wurtzite aluminum phosphide, uniaxially strained by -2% along [1-100] / PBEsol / ⟨ε⊥⟩: 0.534 %
TiTaMo2 (P4/mmm, no. 123) / PET-OMAD-S (machine-learned potential) / lowest Γ-point phonon frequency excluding acoustic modes (imaginary reported as negative): 113.8 cm⁻¹
ordered Ta0.75Nb0.25C (Pm-3m, no. 221) / rev-vdW-DF2 / atomic volume: 11.1 Å³ per atom
ordered ReW0.5Mo0.5O6 (P4mm, no. 99) / PBE+U / DOS near EF (about ±0.4 eV): 0.161 states/eV per atom
CuAu-ordered In0.5Ga0.5Sb, +2% strain along the [110] axis, no transverse cell relaxation / PBEsol / strain-induced change in total energy: 2.431 meV atom⁻¹ / uniaxial stress σ (positive in tension): 1.318 GPa
Ca2Ni6P5 (I4/mmm, no. 139), at a pressure of 4 GPa / PBEsol / atomic volume: 12.9 Å³ per atom
Cs2CuBiBr6 (P4/mmm, no. 123) / LDA (remark: doubtful) / DOS near EF (about ±0.2 eV): 0.172 states/eV per atom
NiPtAg2Au4 (P4/mmm, no. 123) / PBE (remark: doubtful: it includes the strain energy of another functional's geometry) / E_f: 0.06 eV per atom
niobium nitride (I4_1md, no. 109) / MACE-MPA-0 (machine-learned potential) / single-crystal elastic constant C44: 157.8 GPa / Poisson's ratio (Hill): 0.302 / longitudinal wave speed cL in a polycrystal: 8.408 km s⁻¹ / transverse wave speed cT in a polycrystalline solid: 4.478 km s⁻¹ / elastic-constant Debye temperature TD: 669.7 K; vs measured: NbN (hexagonal epsilon-NbN, P63/mmc): Poisson's ratio 0.272 (ceramic, 300 K, ultrasonic interferometry), longitudinal speed of sound 8.77 km/s (ceramic, 300 K, ultrasonic interferometry), transverse speed of sound 4.91 km/s (ceramic, 300 K, ultrasonic interferometry), Debye temperature 738 K (ceramic, 300 K, from elastic constants, ultrasonic interferometry)
ordered GaTe0.5Se0.5 (R3m, no. 160), (0001) biaxial strain, ε = -0.5% / PBE+D3(BJ) / lowest Γ-point phonon frequency excluding acoustic modes (imaginary reported as negative): 49.30 cm⁻¹
MnAuNiIn (P4/nmm, no. 129) / LDA / magnetic moment: 1.00 μB per atom
ordered In0.75Ga0.25As0.25Sb0.75 (Pmm2, no. 25), +1.6% strain along the [010] axis, no transverse cell relaxation / PBEsol / strain-induced change in total energy: 1.749 meV atom⁻¹ / uniaxial stress σ (positive in tension): 1.196 GPa
platinum disulfide (P-3m1, no. 164), (0001) biaxial strain, ε = +0.8% / LDA / atomic volume: 16.5 Å³ per atom; vs measured: unstrained PtS2 (P-3m1): volume 18.26 Å³/atom (diffraction)
cadmium bromide, two-dimensional crystal / PBE / calculated lowest direct band-gap energy E_dir: 3.236 eV
ordered Sn0.5Ge0.5Te (R-3m, no. 166), uniaxially strained by -1% along [11-20] / PBEsol / c: 21.29 Å / calculated density: 6.569 g/cm3 / ⟨dNN⟩: 3.006 Å / d_min(Sn–first shell): 3.123 Å / maximum first-shell Sn–neighbour separation r_max: 3.126 Å / ⟨ε⊥⟩: 0.288 %
AlGa3P4 (P-43m), -1.5% biaxial strain in the (001) plane / PET-OMAD-S (machine-learned potential) / atomic volume: 19.9 Å³ per atom